Simulation summary

r²SCAN+rVV10 run on Sn3S2Se (space group Fmmm) finished: volume = 25 Å³ per atom
r²SCAN run on Si2N2O (space group Cmc21, No. 36) finished: volume = 12 Å³ per atom [lab value: volume = 11.70 Å³/atom (diffraction)]
PET-OMAD-S (machine-learned potential) run on CaHfPt2 (space group Amm2, No. 38) finished: volume = 20 Å³ per atom
GFN1-xTB (tight binding) run on Al3GaP2As2 (space group Fmm2, No. 42) finished: volume = 22 Å³ per atom
SevenNet-0 (machine-learned potential) run on ordered Si0.5Ge0.5O2 (space group I41md, No. 109) finished: volume = 9 Å³ per atom
PET-OMAD-S (machine-learned potential) run on LiMg3 (space group Fm-3m) finished: volume = 21 Å³ per atom
PBE run on silver subfluoride (Ag2F) (space group P-3m1, No. 164) finished: volume = 15 Å³ per atom [lab value: volume = 14.56 Å³/atom (diffraction)]
PBEsol run on ordered W0.8Mo0.2 (space group R-3m, No. 166) finished: volume = 16 Å³ per atom
PET-OMat-S (machine-learned potential) run on SnSb (space group I-4m2, No. 119) finished: volume = 29 Å³ per atom [lab value: SnSb (Fm-3m): volume = 28.79 Å³/atom (diffraction)]
vdW-DF-cx run on LaYCl6 (space group P-6, No. 174) finished: volume = 25 Å³ per atom
PET-OMAD-S (machine-learned potential) run on W2Mo3 (space group C2/m) finished: volume = 15 Å³ per atom
PBEsol run on Hf4Ti4C5 (space group C2/m, No. 12) finished: volume = 13 Å³ per atom
SevenNet-0 (machine-learned potential) run on willemite-II Si3N4 (space group I-43d, No. 220) finished: volume = 10 Å³ per atom [lab value: Si3N4 (P63/m): volume = 10.39 Å³/atom (200 K, diffraction)]
PBEsol run on AlGa3N2P2 (space group Pm, No. 6) finished: volume = 15 Å³ per atom
PET-OMat-S (machine-learned potential) run on TiNbRu4Al2 (space group R-3m) finished: volume = 15 Å³ per atom
PET-OMAD-S (machine-learned potential) run on AgZn2 (space group P63/mmc, No. 194) finished: volume = 15 Å³ per atom
MACE-MPA-0 (machine-learned potential) run on ZrTiNbN3 (space group P3m1, No. 156) finished: volume = 11 Å³ per atom
PBEsol run on wurtzite InN (space group P63mc, No. 186) finished: volume = 15 Å³ per atom [lab value: volume = 15.39 Å³/atom (diffraction)]
PBEsol run on SiGeN2O (space group P21, No. 4) finished: volume = 13 Å³ per atom
MACE-MPA-0 (machine-learned potential) run on Sn3Ge3P7N (space group P-6) finished: volume = 27 Å³ per atom
PBE run on PtTe (space group R-3m) finished: volume = 24 Å³ per atom [lab value: volume = 22.65 Å³/atom (diffraction)]
PET-OMat-S+D3(BJ) (machine-learned potential) run on Bi2SbAsSe3Te3 (space group Pm, No. 6) finished: volume = 29 Å³ per atom
MACE-MPA-0 (machine-learned potential) run on Ba2Sr2IrRhO8 (space group Amm2, No. 38) finished: volume = 15 Å³ per atom
PET-OMat-S (machine-learned potential) run on Ta2MoCN2 (space group Amm2, No. 38) finished: volume = 11 Å³ per atom
PBEsol run on SiO2 (space group Pna21, No. 33) finished: volume = 15 Å³ per atom [lab value: SiO2 (P3221): volume = 12.56 Å³/atom (298 K, diffraction)]
PBEsol run on chalcopyrite AgGaS2 (space group I-42d, No. 122) finished: volume = 21 Å³ per atom [lab value: volume = 21.15 Å³/atom (diffraction)]
PET-OMat-S (machine-learned potential) run on Sn5CGe4 (space group Imm2) finished: volume = 27 Å³ per atom
LAK run on RbKSn8P6O24 (space group R3, No. 146) finished: volume = 18 Å³ per atom
LDA run on epsilon-Ag3Sn (space group Pmmn, No. 59) finished: volume = 18 Å³ per atom [lab value: volume = 18.49 Å³/atom (diffraction)]
PET-OMat-S+D3(BJ) (machine-learned potential) run on HfS3 (space group P21/m, No. 11) finished: volume = 20 Å³ per atom
PBE+D3(BJ) run on ordered Cd0.25Zn0.75O (space group Cm, No. 8) finished: volume = 13 Å³ per atom
r²SCAN+SOC run on rock-salt ZrN finished: volume = 12 Å³ per atom [lab value: volume = 11.99 Å³/atom (diffraction)]